DFT results

formula	space group	system	functional	remark	result	experiment
RbKMoCl4Br2	C2, #5	-	HSE06	-	calculated band gap Eg 1.37 eV	-
HfRu2Ge	Fm-3m, #225	(110) slab, slab thickness = 8.8 Å	MS1	-	WF 4.15 eV	-
KHI2	I4/mcm, #140	(100) slab, slab thickness = 11.8 Å	HSE06	-	film thickness measured between the outermost atomic centers 10.96 angstrom; smallest interatomic separation 1.727 angstrom	-
MnIr3	Pm-3m, #221	-	HSE06	-	DOS within ~0.2 eV of EF 0.703 states/eV per atom; spin polarisation near the Fermi level 38.88 %; maximum atom-resolved spin moment 4.000 μB	-
ordered In0.6Al0.4N	Imm2, #44	-	HSE06	-	calculated widest DOS gap near the Fermi level EF 1.564 eV; calculated occupied-unoccupied gap 1.564 eV	In0.6Al0.4N (alloy, P63mc): optical gap = 2.3 eV (film, 298 K, apparent gap, high residual carrier concentration, optical transmittance)
Sc5Ge3	P63/mcm, #193	vanadium at the germanium position, 1/12 substitution	HSE06	-	substitution energy E_sub 3.01 eV	-
TiRh2Co	C2/m, #12	-	PBEsol	-	polycrystalline longitudinal elastic wave velocity vl 6.445 km s⁻¹; transverse elastic wave velocity in the polycrystal 3.565 km s⁻¹; Debye temperature (elastic) 504.8 K	-
HfZr3Sn2S4Se8	Cm, #8	-	rev-vdW-DF2	-	enthalpy of formation -1.10 eV atom⁻¹	-
Hf2Ni3Cu4	C2/m, #12	(001) slab, slab thickness = 12.0 Å	r2SCAN+rVV10	-	surface energy σ 2.10 J m-2	-
Hf5Ti2C3N4	R3m, #160	-	PET-OMAD-S (machine-learned potential)	-	polycrystalline shear modulus in the Voigt-Reuss-Hill approximation 163.5 GPa; polycrystalline Young's modulus (Hill) 400.5 GPa; stiffness matrix element C11 452.4 GPa; stiffness matrix element C12 123.8 GPa; stiffness matrix element C13 154.2 GPa; stiffness matrix element C33 415.2 GPa	-
TiCo4Al5	P4/mmm, #123	Va_Ti^×, 40-atom supercell, referenced to the pure elements	SevenNet-l3i5 (machine-learned potential)	-	defect formation energy 1.48 eV	-
CaRh2GaSi	P4/nmm, #129	(100) slab, slab thickness = 4.1 Å	r2SCAN	-	DOS within ~0.2 eV of EF 0.629 states/eV per atom	-
Sc6SiS5	C2/m, #12	(010) slab, slab thickness = 16.5 Å	r2SCAN	-	WF 2.87 eV	-
PtCu2	I41/amd, #141	(001) slab, slab thickness = 22.3 Å	HSE06	-	DOS within ~0.2 eV of EF 0.284 states/eV per atom	-
epsilon-W2C	-	Au_W, 1/18 substitution	r2SCAN+SOC	-	DOS within ~0.4 eV of EF 0.451 states/eV per atom	-
Rb2ReCl6	Fm-3m, #225	Va_Cl^×, calculated in a cell of 36 atoms	B3PW91	not the ground state; doubtful	calculated widest DOS gap near the Fermi level EF 2.043 eV; calculated occupied-unoccupied gap 2.043 eV; net spin magnetization integrated over the cell 5 μB; maximum atom-resolved spin moment 3.259 μB	-
Ba4PtAg2	C2/m	-	SG4	doubtful: it includes the strain energy of another functional's geometry	enthalpy of formation -0.31 eV atom⁻¹	-
ZnSnF6	R-3, #148	-	r2SCAN	-	cell parameter a 5.138 angstrom; c 13.94 angstrom	a = 5.216, c = 13.801 Å (powder)
BaAg2Ge2	Fmmm, #69	-	r2SCAN	-	Debye temperature (elastic) 257.5 K	-
RaFAt	P4/nmm	-	HISS	doubtful	orientationally averaged effective hole mass (harmonic average) 0.765 m_e	-
RbRuF6	R-3m	(11-20) surface, 11.7 Å film	HSE06	-	calculated band gap Eg 3.52 eV	-
Co5Si3	P63/mcm, #193	Va_Si^×, Co-rich case, periodic cell with 32 atoms	PBEsol	-	defect formation energy 1.61 eV	-
InAl4As3Sb2	Imm2, #44	(100) slab, slab thickness = 8.4 Å	r2SCAN	-	IP 5.07 eV	-
MnRh2Ga	Fm-3m, #225	(110) slab, slab thickness = 4.2 Å	PBEsol+SOC	doubtful	DOS within ~0.2 eV of EF 0.957 states/eV per atom	-